lead zirconium oxide [Amm2, orthorhombic] by PBEsol → lattice constant a 4.106 Å, lattice constant b 5.853 Å, lattice constant c 5.985 Å, density 8.000 g/cm³, mean distance to the nearest neighbour 2.088 Å [measured: a = 4.134, b = 5.89, c = 5.897 Å (diffraction, on the paper's own axes); PbZrO3 (Pbam): density = 8.3 g/cm³]
IrCo2PdGa4 [C2/m], C2/m order by HSE06 → density of states within about 0.4 eV of the Fermi level 0.259 states/eV per atom, spin polarisation near the Fermi level -3.68 %, largest spin moment on one atom 1.677 μB